compound; space group; case; functional; remark; result; experimental value
rock-salt SnSe; -; (001) face, 12.0 Å thick film; DFT (PBE); -; electron affinity 3.44 eV; SnSe (orthorhombic (GeS-type, Pnma)): electron affinity 4.03 eV ((100) face, photoemission plus optical absorption)
InGaS2; P3m1; -; PBE+D3(BJ); -; "hole mass (harmonic mean over directions) 0.302 m_e; shear modulus (Hill average) 19.19 GPa; Young's modulus (Hill average) 48.02 GPa; elastic constant C11 88.59 GPa; elastic constant C12 27.40 GPa"; -
rhombohedral hafnium tantalum carbide (HfTaC2); R-3m, no. 166; (11-20) face, 4.8 Å thick film; DFT (PBE); -; work function 3.85 eV; -
trigonal vanadium molybdenum nitride (VMo3N4); P-3m1, no. 164; -; DFT (PBEsol); -; "lattice constant a 2.812 Å; lattice constant c 11.06 Å"; -
trigonal ordered In0.5Al0.5N; P3m1, no. 156; neutral vacancy on the N sublattice (site 5 of 6), 36-atom simulation cell, with respect to the elemental phases; DFT (PBE); -; formation energy 1.53 eV; -
tetragonal potassium lithium silver sulfide (K2LiAgS2); P-4m2, no. 115; -; DFT (PBE); -; "lattice constant a 4.366 Å; lattice constant c 7.349 Å"; -
tetragonal ordered Si1.5Ge0.5C; I-4m2, no. 119; (100) face, 4.9 Å thick film; DFT (PBE); -; work function 5.04 eV; -
chalcopyrite CuInSe2; I-42d, no. 122; (110) face, 4.1 Å thick film; DFT (PBE); doubtful: it includes the strain energy of another functional's geometry; surface energy 0.26 J/m²; -
Ti3AlC2 MAX phase; -; substitutional P on the C site, doped with 8.33% phosphorus; DFT (r2SCAN); -; density of states within about 0.4 eV of the Fermi level 0.325 states/eV per atom; -
orthorhombic ordered Zr0.5Ti0.5Si2; Amm2, no. 38; neutral vacancy on the Ti sublattice, 30-atom simulation cell, with respect to the elemental phases; MACE-MPA-0 (machine-learned potential); -; formation energy 3.26 eV; -
KNbS2; P63/mmc; (11-20) surface, 6.8 Å film; DFT (PBEsol); -; surface energy 1.10 J/m²; -
hexagonal Ag-Mg compound AgMg3; P63/mmc, no. 194; (0001) face, 4.9 Å thick film; DFT (PBEsol); -; "mean distance to the nearest neighbour 2.885 Å; distance between the film's outermost nuclei 2.525 Å; shortest distance between two atoms 2.885 Å"; -
trigonal MoSi3C4; P3m1, no. 156; substitutional Al on the Si site (site 3 of 3), 1 out of 12; DFT (PBEsol); doubtful: the average over energy may be far from the value at the Fermi level itself, and can even change the other way; density of states within about 0.4 eV of the Fermi level 0.293 states/eV per atom; -
Sr2NiWO6; I4/m; N substituting for O (6-fold site), 8.33% N; DFT (r2SCAN); -; "net spin moment of the cell 3.059 μB; largest spin moment on one atom 1.507 μB"; -
monoclinic ordered Hf0.75Zr0.25S2; C2/m, no. 12; neutral vacancy on the Hf sublattice (site 2 of 2), supercell size: 24 atoms; DFT (r2SCAN); doubtful: the moment doesn't fit the electron count, so bands are partly filled on this k-mesh; "net spin moment of the cell 3.439 μB; largest spin moment on one atom 0.379 μB"; -
monoclinic iron molybdenum silicide (FeMoSi2); P21, no. 4; (100) face, 9.3 Å thick film; r2SCAN+rVV10; -; magnetic moment 0.52 μB per atom; -
rhombohedral manganese bismuth telluride (MnBi2Te4); R-3m, no. 166; neutral vacancy on the Mn sublattice, biaxially strained by +3% in the (0001) plane, cell of 28 atoms; DFT-LDA; -; "net spin moment of the cell 13.07 μB; largest spin moment on one atom 4.433 μB"; -
orthorhombic antiperovskite Ca3NAs; -; (001) face, 6.6 Å thick film; DFT (PBEsol); -; electron affinity 1.60 eV; -
YScTaNbO8; P2; -; DFT (PBE); doubtful: it includes the strain energy of another functional's geometry; energy of mixing from YScTa2O8 and YScNb2O8 in the P2 structure -3.736 meV/atom; -
orthorhombic PtPdGeSi; Pmc21, no. 26; neutral Pt self-interstitial, 32-atom simulation cell, with respect to the elemental phases; DFT (PBEsol); -; formation energy 1.29 eV; -
Al2O3; Pbcn; (100) surface, 7.1 Å film; DFT (r2SCAN); doubtful: it includes the strain energy of another functional's geometry; surface energy 1.45 J/m²; Al2O3 (phase not stated): mean surface energy 0.9 J/m²
trigonal InGe14Si3; P3, no. 143; distant dopant pair; MACE-MPA-0 (machine-learned potential); doubtful: the cell, or its vacuum, may be too small for this result; interaction energy of the pair (negative for attraction) -0.193 eV; -
monoclinic niobium molybdenum sulfide (Nb3MoS8); Cm, no. 8; -; rev-vdW-DF2; -; volume 19.0 Å³ per atom; -
zinc-blende CdO; -; (110) face, 10.9 Å thick film; RPBE+D3; -; electron affinity 5.03 eV; -